Simulation summary

With hybrid DFT (HSE06), we obtain for orthorhombic WTiO4 [P21212, orthorhombic] a computed E_gap of 0.0 eV.
Calculations on the (110) surface of CuSnSb [F-43m] (6.9 Å film) with hybrid DFT (HSE06) yield a computed E_gap of 0.0 eV.
Calculations on orthorhombic SrSnO3 [Pnma, orthorhombic] with HSE12s yield a computed E_gap of 4.0 eV. Experimentally, SrSnO3 (Pnma) has a band gap of 4.1 eV.
With HLE16, we obtain for FrGaSSe [P-1] a computed E_gap of 3.5 eV.
Calculations on Pb3CdS4 [Pm-3m] with BLYP yield a computed E_gap of 0.0 eV.
With LDA (VWN), we obtain for rhombohedral SrCu3 [R-3m, rhombohedral] a computed E_gap of 0.0 eV.
Calculations on orthorhombic Ca2LaIr(1 0 0) surface [Pnma, orthorhombic] (slab thickness = 11.3 Å) with vdW-DF-cx yield a computed E_gap of 0.0 eV.
Calculations on hexagonal HfRhGe(10-10) surface [P-62m, hexagonal] (slab thickness = 17.0 Å) with DFT (r2SCAN) yield a computed E_gap of 0.0 eV.
With hybrid DFT (HSE06), we obtain for hexagonal Sc2N(11-20) surface [P63mc, hexagonal] (slab thickness = 8.0 Å) a computed E_gap of 0.0 eV.
With DFT (r2SCAN), we obtain for the (101) surface of Fe8Si [I4/mmm] (6.2 Å film) a computed E_gap of 0.0 eV.
With hybrid DFT (HSE06), we obtain for the (010) surface of Ag2CdSiS3Se [Cm] (15.7 Å film) a computed E_gap of 2.2 eV.
With SCAN+rVV10, we obtain for cubic RhBiS [P213, cubic] a computed E_gap of 0.6 eV.
Calculations on the (110) surface of BeSiSb2 [I-42d] (6.1 Å film) with DFT (LDA) yield a computed E_gap of 0.0 eV.
Calculations on monoclinic ScO2 [C2/m, monoclinic] with EV93 yield a computed E_gap of 3.6 eV.
Calculations on tetragonal Hf4ZrC5(1 1 0) surface [I4/m, tetragonal] (slab thickness = 15.5 Å) with hybrid DFT (HSE06) yield a computed E_gap of 0.0 eV.
Calculations on orthorhombic Cu8Au [Immm, orthorhombic] with BEEF-vdW yield a computed E_gap of 0.0 eV.
Calculations on the (100) surface of Hf3NiGe2 [Pnma] (5.3 Å film) with hybrid DFT (HSE06) (remark: doubtful) yield a computed E_gap of 0.3 eV.
With DFT (r2SCAN), we obtain for cubic TiVRuSn(1 1 0) surface [F-43m, cubic] (slab thickness = 11.1 Å) a computed E_gap of 0.0 eV.
With hybrid DFT (HSE06), we obtain for the (010) surface of Sc2Te3 [C2/c] (6.1 Å film) a computed E_gap of 1.7 eV.
With DFT (PBEsol), we obtain for tetragonal MgY2Se3(0 0 1) surface [I4/mmm, tetragonal] (slab thickness = 8.6 Å) a computed E_gap of 0.0 eV.
With hybrid DFT (HSE06), we obtain for the (110) surface of Sc2HfGa [P4/mmm] (4.5 Å film) a computed E_gap of 0.0 eV.
With hybrid DFT (HSE06), we obtain for the (101) surface of AgBiOSe [P4/nmm] (11.0 Å film) a computed E_gap of 1.0 eV. As measured, bulk AgBiOSe (P4/nmm) has a band gap of 0.95 eV (powder, diffuse reflectance).
Calculations on monoclinic Cs2BaI4 [C2/m, monoclinic] with HISS yield a computed E_gap of 4.7 eV.
Calculations on tetragonal Be2SnSiP4 [I-4, tetragonal] with hybrid DFT (HSE06) yield a computed E_gap of 1.6 eV.
Calculations on rhombohedral Ni6Zn8Ga(0001) surface [R-3, rhombohedral] (slab thickness = 9.7 Å) with DFT (r2SCAN) yield a computed E_gap of 0.0 eV.
With PBEsol+DMFT, we obtain for monoclinic Sc2Ni2GaSi [C2/m, monoclinic] a computed E_gap of 0.0 eV.
Calculations on trigonal Fe2Co3Ge(10-10) surface [P-3m1, trigonal] (slab thickness = 10.3 Å) with DFT (r2SCAN) yield a computed E_gap of 0.0 eV.
Calculations on tetragonal La3CoBi(1 0 0) surface [I4/mcm, tetragonal] (slab thickness = 11.2 Å) with hybrid DFT (HSE06) yield a computed E_gap of 0.0 eV.
With hybrid DFT (HSE06), we obtain for monoclinic In2Al3N5(1 0 0) surface [C2, monoclinic] (slab thickness = 3.6 Å) a computed E_gap of 1.0 eV.
With N12-SX, we obtain for orthorhombic GeS2(1 0 0) surface [Fdd2, orthorhombic] (slab thickness = 6.4 Å) a computed E_gap of 2.2 eV. As measured, bulk GeS2 (phase not stated) has a band gap of 3.4 eV.
With hybrid DFT (HSE06), we obtain for the (010) surface of Hf2CoSi2 [C2/m] (7.7 Å film) a computed E_gap of 0.0 eV.
With HISS, we obtain for cubic YRhPdIn [F-43m, cubic] a computed E_gap of 0.0 eV.